First-principles data

ordered Mg0.5Cd0.5Se in R-3m by LDA (VWN) -> computed Eg^dir 0.648 eV
CdTlI3 in Cmcm, keeping the TlGeI3 lattice by TPSS -> computed Eg^dir 2.306 eV
Al2GaInN4 in P-42m by hybrid DFT (HSE06) -> computed Eg^dir 3.063 eV
TiZrSr2O6 in P4mm by hybrid DFT (HSE06) -> computed Eg^dir 3.896 eV
Zn2CdMg2O5 in R3m, biaxial ε∥ = +0.75%, (10-10) plane by DFT (LDA) -> computed Eg^dir 0.499 eV
wurtzite AlSb, (10-10) plane strained biaxially by +2%, remaining dimensions unchanged by DFT-PBEsol -> computed Eg^dir 0.903 eV; vs experimental value: unstrained AlSb (zincblende, F-43m): smallest direct gap 2.22 eV (298 K, electroreflectance)
TaYO4 in P-4m2 by DFT-PBE -> computed Eg^dir 2.793 eV; vs experimental value: TaYO4 (C2/c): band gap 5.0 eV (transmittance)
AlInScN3 in Imm2 by DFT (r2SCAN) -> computed Eg^dir 2.394 eV